1. Ir5Ca2B4 in Fmmm: r²SCAN Ir–B nearest-neighbor distance 2.11 Å, Ca–B nearest-neighbor distance 3.00 Å
2. NpMnBa2S6 in C2/m, 237Np Mössbauer spectrum: r²SCAN neptunium isomer shift referenced to NpAl2 -25 mm/s
3. In3O4F in Cc: HSE06 theoretical direct band gap 2.71 eV, theoretical Eg^SOC 2.71 eV
4. PdCuAu in I4mm: HSE06 theoretical E_gap 0.0 eV
5. MgBa2S3 in Pnma: HSE06 theoretical E_gap 3.2 eV
6. BaHAsO4·H2O in Pbca: r²SCAN me* (DOS) 0.50 mₑ, effective density of states in the conduction band at 300 K 8.9e+18 cm⁻³, energy of the next conduction band above the lowest one 0.54 eV, hole mass 14 mₑ, hole density-of-states effective mass 18 mₑ, effective density of states in the valence band at 300 K 1.9e+21 cm⁻³
7. SrCPH6I3 in Pm: HSE06 theoretical E_gap 4.7 eV
8. Zn3PdMg2 in R-3m: r²SCAN optical reflectivity R at 450 nm 58 %, optical reflectivity R at 550 nm 68 %, optical reflectivity R at 633 nm 69 %, optical reflectivity R at 650 nm 69 %
9. MgCrO4·5H2O in P-1: HSE06 theoretical E_gap 4.6 eV
10. wurtzite InP in P63mc: r2SCAN+rVV10 G-modulus 33.4 GPa, modulus of elasticity 86.5 GPa, Poisson ratio (ν) 0.30, density 4.75 g/cm^3, bulk modulus −V(∂P/∂V) 70.5 GPa, universal anisotropy index A^U 0.23 [measured: InP (F-43m): shear modulus = 34.3 GPa (isotropic average of measured elastic constants), Young's modulus = 95 GPa (polycrystal), density = 4.78 g/cm³ (single crystal, 298 K), bulk modulus = 72.9 GPa; InP (zincblende, F-43m): Poisson's ratio = 0.369 (single crystal, 300 K, stress and transverse strain within {111} plane, from measured elastic constants, ultrasonic wave velocities)]
11. Cr2Sr2BaO8 in C2: r2SCAN+U net spin moment 0.2 Bohr magnetons per atom
12. SnZnP14 in Pnma: HSE06 theoretical Eg^SOC 1.88 eV [measured: band gap = 1.6 eV]
13. Mn3LiS6 in C2/m: r²SCAN Mn 3d electron count per atom (filled states) 5.2, centroid of the occupied Mn 3d PDOS (EF = 0) -3.93 eV, S 3p electron count per atom (filled states) 4.7, centroid of the occupied S 3p PDOS (EF = 0) -3.50 eV
14. Co2Zr4Hf3 in C2/m: r²SCAN average Bader volume per Hf atom 19.4 Å³, average Bader volume per Zr atom 21.6 Å³, average Bader volume per Co atom 20.2 Å³
15. KBeGaAs2 in C2/m: r²SCAN energy separation between the two highest valence bands 0.00 eV
16. Fr3P2Cl9 in P-3m1: HSE06 theoretical direct band gap 2.91 eV, theoretical Eg^SOC 2.86 eV, theoretical minimum vertical band gap in the presence of SOC 2.91 eV
17. RbKHgO2 in I4mm: r2SCAN with spin–orbit coupling spin splitting of the valence band 0.00 meV, conduction band spin-splitting energy 15 meV
18. UCrO4 in Pbcn: r2SCAN+U cell volume per atom 12 Å³/atom [measured: volume = 12.09 Å³/atom (diffraction)]
19. Ru2Sr2Ge2N in C2/m: r²SCAN (remark: metallic, and in good metals electrons carry most of the heat) Pugh ratio (K/G) 1.78, longitudinal sound velocity 4.46 km/s, shear wave velocity 2.53 km/s, average speed of sound 2.81 km/s, Debye temperature TD 308 K, κL,min 0.72 W/(m·K)
20. PdFeBr6 in C2/m: r2SCAN+U+rVV10 hole density-of-states effective mass 1.7 mₑ, effective density of states in the valence band at 300 K 5.7e+19 cm⁻³, splitting between the top valence band and the next same-spin band 0.06 eV
21. Y4C2SbS in P-6m2: r²SCAN centroid of the occupied Sb 5p PDOS (EF = 0) -2.45 eV, S 3p electron count per atom (filled states) 4.8, centroid of the occupied S 3p PDOS (EF = 0) -3.99 eV
22. AlNi2Ca in P6_3/mmc: r²SCAN cell volume per atom 18 Å³/atom
23. GaNi5As2 in Immm: r²SCAN cell volume per atom 13 Å³/atom
24. AgGdSe2 in I4_1md: r2SCAN+rVV10 Vzz at the Ag nucleus 3.64 ×10²¹ V/m², electric field gradient asymmetry η at the silver nucleus 0.05, Vzz at the Gd nucleus -1.86 ×10²¹ V/m², electric field gradient asymmetry η at the gadolinium nucleus 0.68, Gd quadrupolar coupling constant CQ (absolute value) 57.2 MHz, highest pure quadrupole resonance frequency of gadolinium 30.7 MHz